{"compound": "Ca₂MgAg₄In₃", "space_group": "P-4m2, no. 115", "method": "LDA", "remark": "without LO-TO splitting", "highest optical phonon frequency at Γ [cm⁻¹]": 248}
{"compound": "MnMoO₄", "space_group": "C2/c, no. 15", "method": "rVV10", "remark": "not the ground state", "modulus of rigidity (Hill average) [GPa]": 30.71, "isotropic Young's modulus in the Voigt–Reuss–Hill (VRH) scheme [GPa]": 78.75, "largest local spin magnetic moment μ_spin [μB]": 4.089, "isotropic Poisson ratio (VRH)": 0.282}
{"compound": "Ag₃AlGa₂S₆", "space_group": "P31c, no. 159", "method": "PBEsol", "volume [Å³ per atom]": 18.2}
{"compound": "Nb₈Fe", "space_group": "I4/mmm, no. 139", "method": "PET-OMat-S (machine-learned potential)", "volume [Å³ per atom]": 17.5}
{"compound": "MnFeAu₄Zn₂", "space_group": "P4/mmm, no. 123", "method": "mBEEF", "net magnetic moment μ [μB/atom]": 0.93}
{"compound": "paramontroseite VO2", "space_group": "Pnma", "system": "-2% uniaxial strain along [001]", "method": "r2SCAN", "volume [Å³ per atom]": 10.5, "expt.": "unstrained VO2 (Pnma): volume 11.21 Å³/atom (diffraction)"}
{"compound": "W₃Se₃S₂Te", "space_group": "Cm, no. 8", "method": "HSE06+D3", "energy at which optical absorption first reaches 10 per micrometre [eV]": 2.406, "589 nm reflectivity [%]": 34.98, "refractive index at a wavelength of 589 nm": 3.895, "extinction coefficient at 589 nm": 0.041, "refractive index at a wavelength of 193 nm": 2.547, "extinction coefficient at 193 nm": 2.291}
{"compound": "Hg₅ZnS₄Te₂", "space_group": "P3m1, no. 156", "method": "GAM", "bulk modulus K [GPa]": 36}
{"compound": "ordered V₆CrSi₀.₅Ge₀.₅", "space_group": "Fm-3, no. 202", "method": "PET-OMat-S (machine-learned potential)", "modulus of rigidity (Hill average) [GPa]": 77.43, "isotropic Young's modulus in the Voigt–Reuss–Hill (VRH) scheme [GPa]": 205.0, "C11 [GPa]": 315.6, "C12 [GPa]": 133.2, "C44 [GPa]": 69.40, "isotropic Poisson ratio (VRH)": 0.324}
{"compound": "AgBC₄N₄", "space_group": "P-43m, no. 215", "system": "+1.6% biaxial strain in the (001) plane", "method": "HSE06", "energy at which optical absorption first reaches 10 per micrometre [eV]": 6.129, "589 nm reflectivity [%]": 4.612, "refractive index at a wavelength of 589 nm": 1.547, "extinction coefficient at 589 nm": 0.000, "refractive index at a wavelength of 193 nm": 1.909, "extinction coefficient at 193 nm": 0.457}
{"compound": "CaMg₂La", "space_group": "Fm-3m, no. 225", "method": "r2SCAN", "volume [Å³ per atom]": 31.4}
{"compound": "Cu₅Li₄", "space_group": "I4/mmm, no. 139", "method": "PET-OMat-S (machine-learned potential)", "C44 [GPa]": 34.62, "isotropic Poisson ratio (VRH)": 0.326, "longitudinal wave velocity of the polycrystalline aggregate [km s⁻¹]": 4.296, "shear sound speed (polycrystalline) [km s⁻¹]": 2.182, "ΘD (elastic) [K]": 312.5}